* AlBi₃Ga₃P (Pmm2, #25): MACE-MPA-0 (machine-learned potential) E_f -0.04 eV per atom
* AlCo₃Nb₂ (P4/mmm, #123): r²SCAN+rVV10 DOS near EF (about ±0.2 eV) 0.810 states/eV per atom
* ordered Hf₀.₇₅Ti₀.₂₅O₂ (Pmmm, #47), at 4.5 GPa: DFT (PBEsol) computed direct band gap 1.749 eV
* GeMn₃ (Pm-3m, #221), under uniaxial strain of +3% in the [001] direction, other dimensions fixed: PBEsol+DMFT highest long-lived on-site d-electron moment in the paramagnetic (PM) phase 2.135 Bohr magnetons, instantaneous d-shell moment (maximum over sites) 2.740 Bohr magnetons
* Co5Al4Ge (P4/mmm): LDA+SOC magnetization M 0.10 μ_B/atom
* C6HF2N3O6 (C2): rVV10 volume 12.3 Å³ per atom
* Na₂NbO₄Tl (I-42m, #121), under biaxial strain of +2% in the (110) plane: mBJ direction-averaged hole mass mh (harmonic mean) 2.386 m_0
* CuH₆IrLi₂ (P-3m1, #164): DFT (r2SCAN) direction-averaged hole mass mh (harmonic mean) 0.808 m_0
* ordered Cd₀.₅Mg₀.₅S₀.₅Te₀.₅ (I-4m2, #119), at 2 GPa: hybrid DFT (HSE06) (remark: doubtful: the average over energy may be far from the value at the Fermi level itself, and can even change the other way) DOS near EF (about ±0.2 eV) 0.025 states/eV per atom
* ordered Si₀.₅Ge₀.₅S₂ (I-4, #82), -3% biaxial (100) strain at constant perpendicular cell length: HSE12s computed bandgap 3.69 eV
* B₂CSe (I-42d, #122): MS2 (remark: doubtful: it includes the strain energy of another functional's geometry) E_f 0.01 eV per atom
* C₁₇H₁₅NO₄ (P1, #1): r²SCAN+D3(BJ) (remark: doubtful: the cell isn't fully relaxed) volume 9.3 Å³ per atom; vs measured: volume = 10.02 Å³/atom (293 K, diffraction)